Simulation summary

At the HSE06 fit to orders, Monte Carlo level, Hg1 Mn1 S2 (Pna2₁, #33) (transition: Néel) shows a T_N (HSE06, fit to magnetic configurations) of 193 K.
At the HSE06 fit to orders, Monte Carlo level, F8 Fe5 Li1 O4 (Cmmm, #65) (remark: classical, and 576 K with the quantum factor) shows a T_N (HSE06, fit to magnetic configurations) of 411 K.
In the lab, CoRh2S4 (Fd-3m) shows a Néel temperature of 400 K (spinel). According to HSE06 fit to orders, Monte Carlo, thiospinel CoRh2S4 (Fd-3m) (transition: Néel) has a T_N (HSE06, fit to magnetic configurations) of 126 K.
Experiment gives CaMn2As2 (P-3m1) a Néel temperature of 62 K (give or take 3, by heat capacity, on a single crystal). According to HSE06 fit to orders, Monte Carlo, CaMn2As2 (I4/mmm) (couplings: orders-hse06, transition: Néel, kelvin: 300) (remark: classical, and 851 K with the quantum factor) has a T_N (HSE06, fit to magnetic configurations) of 591 K.
According to HSE06 fit to orders, Monte Carlo, Ca4Cu3TiO9 (Ima2) (transition: Néel) has a T_N (HSE06, fit to magnetic configurations) of 272 K.
According to HSE06 fit to orders, Monte Carlo, Mn1 O3 Tc1 (R3c, #161) (transition: Néel) has a T_N (HSE06, fit to magnetic configurations) of 343 K.
According to HSE06 fit to orders, Monte Carlo, O4 Tc1 Ti1 (I4₁md, #109) (transition: Néel) has a T_N (HSE06, fit to magnetic configurations) of 101 K.
According to HSE06 fit to orders, Monte Carlo, La2 O9 Re3 (P3̄c1, #165) (transition: Néel) has a T_N (HSE06, fit to magnetic configurations) of 1024 K.
At the HSE06 fit to orders, Monte Carlo level, Fe8 H6 O15 (C2, #5) (couplings: orders-hse06, transition: Néel, kelvin: 300) (remark: classical, and 746 K with the quantum factor) shows a T_N (HSE06, fit to magnetic configurations) of 533 K.
When Ni1 O1 (Fm-3m) is measured, the Néel temperature is 250 °C (approximate). According to HSE06 fit to orders, Monte Carlo, Ni1 O1 (P6₃/mmc, #194) (transition: Néel) (remark: from a model that lacks a coupling along its rows) has a T_N (HSE06, fit to magnetic configurations) of 325 K.
According to HSE06 fit to orders, Monte Carlo, Fe2 O5 Tc1 (P3̄c1, #165) (couplings: orders-hse06, transition: Néel, kelvin: 300) (remark: classical, and 937 K with the quantum factor) has a T_N (HSE06, fit to magnetic configurations) of 625 K.
In experiments on Fe2 O3 (α, hematite, corundum structure, R-3c), the Néel temperature is 955 K (Mössbauer spectrometry). According to HSE06 fit to orders, Monte Carlo, Fe2 O3 (Pmma, #51) (couplings: orders-hse06, transition: Néel, kelvin: 300) (remark: classical, and 1110 K with the quantum factor) has a T_N (HSE06, fit to magnetic configurations) of 795 K.
Experiment gives Fe1 O1 (wüstite, Fm-3m) a Néel temperature of 198 K (iron-deficient Fe1-xO). According to HSE06 fit to orders, Monte Carlo, Fe1 O1 (I4₁/acd, #142) (transition: Néel) has a T_N (HSE06, fit to magnetic configurations) of 169 K.
In experiments on La2NiO4 (orthorhombic Bmab, Cmce), the Néel temperature is 327 K (oxygen excess near zero, sample dependent). At the HSE06 fit to orders, Monte Carlo level, La2NiO4 (P42/ncm) (remark: classical, and 349 K with the quantum factor) shows a T_N (HSE06, fit to magnetic configurations) of 175 K.
According to HSE06 fit to orders, Monte Carlo, Fe2 O5 Sr3 (Cmmm, #65) (remark: classical, and 306 K with the quantum factor) has a T_N (HSE06, fit to magnetic configurations) of 204 K.
In the lab, MnSe (Fm-3m) shows a Néel temperature of 150 K (approximate). At the HSE06 fit to orders, Monte Carlo level, MnSe (P4/nmm) (transition: Néel) shows a T_N (HSE06, fit to magnetic configurations) of 351 K.
According to HSE06 fit to orders, Monte Carlo, Cu1 Ni1 O2 (C2/m, #12) (remark: classical, and 518 K with the quantum factor) has a T_N (HSE06, fit to magnetic configurations) of 209 K.
Measurements on DyFeO3 (orthoferrite, Pnma) find a Néel temperature of 653 K (ordering of Fe sublattice). According to HSE06 fit to orders, Monte Carlo, DyFeO3 (R3c) (transition: Néel) has a T_N (HSE06, fit to magnetic configurations) of 528 K.
In experiments on PdF2 (P42/mnm), the Néel temperature is 217 K (rutile). According to HSE06 fit to orders, Monte Carlo, rutile-type PdF2 (P42/mnm) (remark: classical, and 424 K with the quantum factor) has a T_N (HSE06, fit to magnetic configurations) of 212 K.
According to HSE06 fit to orders, Monte Carlo, Ni2 O4 Pt1 (Cmmm, #65) (transition: Néel) has a T_N (HSE06, fit to magnetic configurations) of 224 K.
At the HSE06 fit to orders, Monte Carlo level, Cs2 Fe1 Ni1 O4 (P1̄, #2) (transition: Néel) shows a T_N (HSE06, fit to magnetic configurations) of 826 K.
According to HSE06 fit to orders, Monte Carlo, Mg1 O2 V1 (I4₁/amd, #141) (transition: Néel) has a T_N (HSE06, fit to magnetic configurations) of 339 K.
According to HSE06 fit to orders, Monte Carlo, Al1 O4 Ru1 (I4₁md, #109) (transition: Néel) has a T_N (HSE06, fit to magnetic configurations) of 123 K.
According to HSE06 fit to orders, Monte Carlo, Al2 Mo4 O9 (P3̄c1, #165) (transition: Néel) has a T_N (HSE06, fit to magnetic configurations) of 1250 K.
At the HSE06 fit to orders, Monte Carlo level, BaSr2Tc3O9 (I4/mmm) (transition: Néel) shows a T_N (HSE06, fit to magnetic configurations) of 830 K.
Measurements on Co1 O1 (Fm-3m) find a Néel temperature of 290 K (bulk). At the HSE06 fit to orders, Monte Carlo level, Co1 O1 (P4₂/mmc, #131) (transition: Néel) shows a T_N (HSE06, fit to magnetic configurations) of 172 K.
At the HSE06 fit to orders, Monte Carlo level, Ba2 O6 Sn1 Tc1 (P4/mmm, #123) (transition: Néel) shows a T_N (HSE06, fit to magnetic configurations) of 615 K.
At the HSE06 fit to orders, Monte Carlo level, Co1 F4 (P2₁/c, #14) (remark: classical, and 12 K with the quantum factor) shows a T_N (HSE06, fit to magnetic configurations) of 7 K.
Experiment gives As2 Mn2 Sr1 (P-3m1) a Néel temperature of 120 K (by heat capacity, on a single crystal). According to HSE06 fit to orders, Monte Carlo, As2 Mn2 Sr1 (Pnma, #62) (remark: classical, and 337 K with the quantum factor) has a T_N (HSE06, fit to magnetic configurations) of 239 K.
According to HSE06 fit to orders, Monte Carlo, Fe2 Mo1 O6 (Cc, #9) (transition: Néel) has a T_N (HSE06, fit to magnetic configurations) of 314 K.